GGA-PBEsol gives Cu3In2ScO6 (010) (C2/m, monoclinic) (14.8 Å thick layer) an IP of 4.39 eV.
r²SCAN gives LaB3C3 (R3m, rhombohedral) a computed band gap Eg of 0.00 eV.
optB88-vdW predicts that Rh4MnMgO8 (F-43m, cubic) (remark: doubtful: it includes the strain energy of another functional's geometry) has a formation energy of -1.41 eV atom⁻¹.
HSE06 predicts that LaAlSe3 (R3c) has a computed band gap Eg of 3.08 eV.
GGA-PBE gives CuInPI (I212121) a cell parameter a of 5.870 Å, a unit cell dimension b of 6.112 Å and a c-axis length of 12.53 Å.
GLLB-SC predicts that ReSSe (P-1) has a computed lowest direct band-gap energy E_dir of 1.718 eV. Experimentally, ReSSe (alloy, P-1) has an optical gap of 1.39 eV (exciton peak in optical absorption).
MACE-MPA-0+D3(BJ) (machine-learned potential) gives In6Se5S (Cm, monoclinic) a formation energy of -0.52 eV atom⁻¹.
revTPSS gives the point defect Si_Al in C15 Al2Y (substituted fraction x = 1/16) (remark: doubtful: it includes the strain energy of another functional's geometry) a substitutional energy of -0.24 eV.